Simulation summary

H1 N1 V2 (P-3m1, trigonal) by DFT-r2SCAN -> theoretical density 5.94 g/cm3, energy above the convex hull of competing phases 91 meV per atom, atomization energy per atom 4.87 eV atom⁻¹, electronic DOS g(EF) 0.61 per eV per atom
H6 O6 Sr2 Zn1 (P2₁/c, monoclinic) by r2SCAN+rVV10 -> bulk modulus 67 GPa
C1 N4 O2 Rb1 (C2/c, monoclinic) by DFT-HSE06 -> net spin moment 0.00 μB/atom
strontium tantalum oxide (Sr₄Ta₆O₁₉) (I23, cubic), gap: HSE06, wavelength: 589, thickness: 500 by r2SCAN with independent particles and HSE06's gap, at 589 nm -> sub-direct-gap refractive index n(589 nm) 2.03, double refraction at 589 nm (if that is longer than the direct-gap wavelength) 0.000
Au1 F1 Hg1 Se1 (Pmma, orthorhombic) by DFT-r2SCAN -> net spin moment 0.00 μB/atom
CsLa2AgS4 (Cmcm), (130) surface by r2SCAN+rVV10 -> ionisation energy 4.68 eV
zircon-type HoAsO₄ by r2SCAN+rVV10 -> formation energy -2.71 eV atom⁻¹
scandium silicide (Sc₅Si₆) (Cmmm, orthorhombic) by DFT-r2SCAN -> net spin moment 0.00 μB/atom
WRh (Pmma) by DFT-r2SCAN -> net spin moment 0.00 μB/atom
Co2MnPb (Fm-3m) by DFT-r2SCAN -> cell volume per atom 14.0 Å3/atom
silver phosphide (Ag₃P₁₁) (Cm, monoclinic) by DFT-HSE06 -> cell volume per atom 20.7 Å3/atom; vs lab value: volume 20.31 Å³/atom (diffraction)
AgZn2InS4 (I-42m) by Boltzmann equation in r2SCAN -> fraction of the phonon thermal conductivity carried by interband tunneling at room temperature (r2SCAN BTE) 2.52 %, max-to-min anisotropy ratio of the phonon thermal conductivity at room temperature from r²SCAN BTE calculations 1.14, smallest principal value of the lattice thermal conductivity tensor at room temperature from the Boltzmann transport equation with r²SCAN 3.47 W/mK, mean relative phonon linewidth at room temperature (BTE, r2SCAN) 1.41 %, average κL at room temperature (BTE, r2SCAN) 3.80 W/mK